Q: What does r²SCAN give for In2AlP2Sb (P3m1) (on the lattice of In2AlP2As)?
A: The calculated smallest direct gap is 0.989 eV.

Q: What does r²SCANh give for RbAgTe (P63/mmc) (on the lattice of CsAgTe)?
A: The calculated smallest direct gap is 1.148 eV.

Q: What does HSE06 give for ordered Sn0.25Ge0.75S (No. 6)?
A: The calculated smallest direct gap is 1.788 eV.
When Sn0.25Ge0.75S (Pnma) is measured, the smallest direct gap is 1.43 eV (nanostructure, diffuse reflectance).

Task: estimate the PBEsol result for CdZn2S3 (P63mc).
Answer: calculated smallest direct gap 1.475 eV

Task: estimate the HSEsol result for NaAlSnO4 (I-4).
Answer: calculated smallest direct gap 4.973 eV

Task: estimate the PBE0 result for Hg3PbSeTe3 (No. 160).
Answer: calculated smallest direct gap 0.766 eV

Task: estimate the HSE03 result for spinel In2CdO4 (No. 227) (-2% biaxial strain in the (110) plane).
Answer: calculated smallest direct gap 2.417 eV

Task: estimate the HSE06+D3(BJ) result for ZnCaAsCl (No. 166).
Answer: calculated smallest direct gap 1.883 eV and hole eff. mass (directional harmonic avg.) 0.328 m_e

Q: What does DD-r²SCANH give for TiSiO4 (I-4)?
A: The calculated smallest direct gap is 8.712 eV.

Task: estimate the evGW0@r²SCAN result for cinnabar (HgS) (P3221) (+0.75% uniaxial strain along [0001]).
Answer: calculated smallest direct gap 2.549 eV
When unstrained HgS (red HgS, P3121) is measured, the band gap is 2.1 eV.

Task: estimate the evGW0@r²SCAN result for Sr2Ta2O7 (Cmcm) (+3.38% shear strain between [100] and [001]).
Answer: calculated smallest direct gap 4.994 eV
When unstrained Sr2Ta2O7 (Cmcm) is measured, the band gap is 4.6 eV.

Task: estimate the TASK result for Ga2SSe2 (No. 44) (+2% biaxial strain in the (001) plane).
Answer: calculated smallest direct gap 2.615 eV

Task: estimate the PBEsol result for wurtzite CdS (-1.5% uniaxial strain along [1-100], other dimensions held).
Answer: calculated smallest direct gap 1.079 eV
Experiment gives unstrained CdS (hexagonal, P63mc) a band gap of 2.42 eV.

Task: estimate the WC result for TiCu2Ag2Te4 (No. 121).
Answer: calculated smallest direct gap 1.065 eV

Task: estimate the evGW@r²SCAN result for Bi2BaNa4 (No. 166).
Answer: calculated smallest direct gap 0.984 eV

Q: What does B3LYP give for TiSiC2 (No. 26)?
A: The calculated smallest direct gap is 1.901 eV.

Task: estimate the vdW-DF3-opt1 result for ordered Ge0.25Si0.75 (No. 160) (-0.8% biaxial strain in the (0001) plane).
Answer: calculated smallest direct gap 1.164 eV

Task: estimate the HISS result for PbGe8Si3 (No. 156).
Answer: calculated smallest direct gap 0.208 eV

Task: estimate the revPBE0 result for InAlN2 (I-42d) (-0.5% uniaxial strain along [001]).
Answer: calculated smallest direct gap 3.234 eV
Measurements on Al0.5In0.5N (alloy, wurtzite, P63mc) find an optical gap of 2.56 eV (film, sputtered on sapphire, degenerate n-type 10^20-10^21 cm-3, Burstein-Moss shifted).

Q: What does WC give for Cu2Se (No. 96)?
A: The calculated smallest direct gap is 0.712 eV.
In experiments on Cu2Se (fluorite, Fm-3m), the band gap is 1.2 eV (300 K, direct, uncertain).

Q: What does HSE06 give for Bi2Ba3O5Se (No. 123) (on the lattice of Ba3In2O5Se)?
A: The calculated smallest direct gap is 2.184 eV.

Task: estimate the DSH result for zinc-blende AlAs (F-43m) (-2% biaxial strain in the (111) plane).
Answer: calculated smallest direct gap 3.196 eV
As measured, unstrained AlAs (zincblende, F-43m) has a smallest direct gap of 2.95 eV (300 K).

Task: estimate the DD-RSH-CAM+SOC result for Na2Sr2AsPO8 (No. 38).
Answer: calculated smallest direct gap 8.197 eV

Task: estimate the HSE06 result for Li4AgNBr2 (No. 166).
Answer: calculated smallest direct gap 1.549 eV, hole eff. mass (directional harmonic avg.) 0.997 m_e, modulus of rigidity (Hill average) 16.57 GPa, E_VRH 43.62 GPa, elastic modulus C11 64.03 GPa and elastic modulus C12 28.39 GPa

Q: What does SOGGA give for AlHgRbF6 (No. 149)?
A: The calculated smallest direct gap is 3.220 eV.

Q: What does HSE12s give for NaTlTe2 (P-4m2) (on the lattice of NaInTe2)?
A: The calculated smallest direct gap is 0.775 eV.

Task: estimate the MN12-SX result for PtNa2Se2 (No. 36) (-1.2% uniaxial strain along [010]).
Answer: calculated smallest direct gap 2.514 eV

Task: estimate the WC result for Ga2AgNaS4 (No. 121).
Answer: calculated smallest direct gap 1.200 eV

Q: What does DD-r²SCANH give for PbSnBa2O6 (No. 12) (-2% uniaxial strain along [100])?
A: The calculated smallest direct gap is 2.115 eV.

Q: What does DD-r²SCANH give for Y2H2SeS3 (No. 6) (-0.75% uniaxial strain along [010])?
A: The calculated smallest direct gap is 3.903 eV.

Task: estimate the HSE06 result for InSc2YN4 (No. 99) (+2.25% biaxial strain in the (001) plane, other dimensions held).
Answer: calculated smallest direct gap 1.498 eV

Q: What does HSE06 give for Zn3BeS2Se2 (No. 35) (-0.5% biaxial strain in the (001) plane)?
A: The calculated smallest direct gap is 3.276 eV.